{"formula": "K2TaNbO6", "sg": "P4/mmm, no. 123", "case": "(110) biaxial strain, ε = +1%", "xc": "PBEsol", "average volume per atom [Å³/atom]": 13}
{"formula": "WO3", "sg": "Cmcm, no. 63", "xc": "PBE", "average volume per atom [Å³/atom]": 14, "observed": "WO3 (P21/c): volume = 13.22 Å³/atom (diffraction)"}
{"formula": "AgCuCoIn", "sg": "F-43m, no. 216", "case": "10 GPa", "xc": "LDA (VWN)", "total magnetic moment per atom [Bohr magnetons per atom]": 0.1}
{"formula": "MnFeCo3Ni3", "sg": "P-4m2", "case": "-3% biaxial strain in the (001) plane", "xc": "PBEsol", "largest single-site spin moment (m_max) [μB]": 2.710, "strain energy [meV/atom]": 17.26, "average in-plane stress (tensile positive) [GPa]": -9.145}
{"formula": "MgCd3O4", "sg": "Amm2", "xc": "PBEsol", "density [g/cc]": 5.605, "average nearest-neighbor distance ⟨d_NN⟩ [Å]": 2.076, "a-axis lattice constant [Å]": 3.507, "cell length b [Å]": 8.659, "lattice constant c [Å]": 8.303, "average nearest-neighbor distance at the 4-coordinate Cd site [Å]": 2.193}
{"formula": "SrCaHf2O6", "sg": "Fm-3m, no. 225", "xc": "HSE06", "calculated bandgap [eV]": 5.3}
{"formula": "wurtzite SiC", "xc": "HSE06", "calculated bandgap [eV]": 3.2, "observed": "band gap = 3.33 eV (2H, indirect, exciton gap)"}
{"formula": "CoPt", "sg": "Pmma, no. 51", "xc": "PBEsol", "remark": "doubtful", "density [g/cc]": 16.32, "observed": "CoPt (P4/mmm): density = 15.5 g/cm³ (equiatomic permanent-magnet alloy)"}
{"formula": "scacchite (MnCl2)", "xc": "rVV10", "remark": "not the ground state", "density [g/cc]": 3.048, "average nearest-neighbor distance ⟨d_NN⟩ [Å]": 2.555, "a-axis lattice constant [Å]": 3.706, "lattice constant c [Å]": 17.29, "average nearest-neighbor distance at the 6-coordinate Mn site [Å]": 2.555, "observed": "density = 2.98 g/cm³ (hexagonal, 298 K), a = 3.68 Å"}
{"formula": "BaMnPAs", "sg": "I4/mmm, no. 139", "case": "1 GPa", "xc": "PBEsol", "remark": "doubtful", "near-Fermi-level density of states (DOS, window half-width ≈ 0.2 eV) [states/eV per atom]": 0.465}
{"formula": "CdZnSSe", "sg": "P3m1", "xc": "PBE", "hole effective mass m_h* harmonically averaged over directions [m₀]": 0.331}
{"formula": "MoWTe4", "sg": "P-6m2, no. 187", "xc": "rev-vdW-DF2", "remark": "doubtful", "hole effective mass m_h* harmonically averaged over directions [m₀]": 1.427}
{"formula": "InGa3Te4", "sg": "P3m1, no. 156", "xc": "PBE+D3(BJ)", "bulk modulus K [GPa]": 26}
{"formula": "InGa3PAs3", "sg": "Pm, no. 6", "xc": "AM05", "average volume per atom [Å³/atom]": 24}
{"formula": "KTi2TaO6", "sg": "P4mm", "case": "at 10 GPa", "xc": "PBE", "remark": "not the ground state", "near-Fermi-level density of states (DOS, window half-width ≈ 0.2 eV) [states/eV per atom]": 0.209, "spin polarization around the Fermi energy [%]": 68.77, "largest single-site spin moment (m_max) [μB]": 1.005}
{"formula": "Al2SeS", "case": "sheet, +2% biaxial strain in its plane", "xc": "revPBE", "remark": "doubtful", "electron affinity (EA) [eV]": 3.9}